compound & space group & functional & result & lab value \\
\hline
rhombohedral Sc$_{2}$O$_{3}$ & R$\bar{3}$c & r2SCAN meta-GGA & density 3.92 g/cm³; cohesive energy 7.14 eV/atom & Sc2O3 (Ia-3): cohesive energy = 7.03 eV per atom (with the zero-point motion left in, extrapolated to 0 K, from enthalpies of formation and atomisation); Sc2O3 (cubic, Ia-3): density = 3.864 g/cm³ (298 K) \\
tetragonal Sn$_{3}$O$_{4}$ & P4$_{2}$/mbc & r2SCAN meta-GGA & density 5.95 g/cm³; cohesive energy 4.59 eV/atom & - \\
Al2SiS2 & R-3m & r2SCAN+D4 & density 2.23 g/cm³ & - \\
cubic ScAgSi & F$\bar{4}$3m & r2SCAN meta-GGA & density 5.03 g/cm³; energy above competing phases 192 meV/atom; cohesive energy 4.24 eV/atom & - \\
triclinic Tm$_{2}$ZrNi$_{2}$ & P$\bar{1}$ & BEEF-vdW & density 8.86 g/cm³; states at Fermi level 1.02 per eV per atom & - \\
HgMnTeO6 & P-31c & r2SCAN meta-GGA & density 7.19 g/cm³; energy above competing phases -37 meV/atom; cohesive energy 3.81 eV/atom & - \\
SnS2 & Ibam & r2SCAN+rVV10 & density 3.49 g/cm³; energy above competing phases 157 meV/atom; cohesive energy 3.57 eV/atom & SnS2 (P-3m1): cohesive energy = 3.49 eV per atom (heats of formation); SnS2 (hexagonal, P-3m1): density = 4.51 g/cm³ \\
hexagonal TiWN$_{2}$ & P6$_{3}$/mmc & r2SCAN meta-GGA & density 11.02 g/cm³; energy above competing phases 243 meV/atom; cohesive energy 6.52 eV/atom; states at Fermi level 0.51 per eV per atom & - \\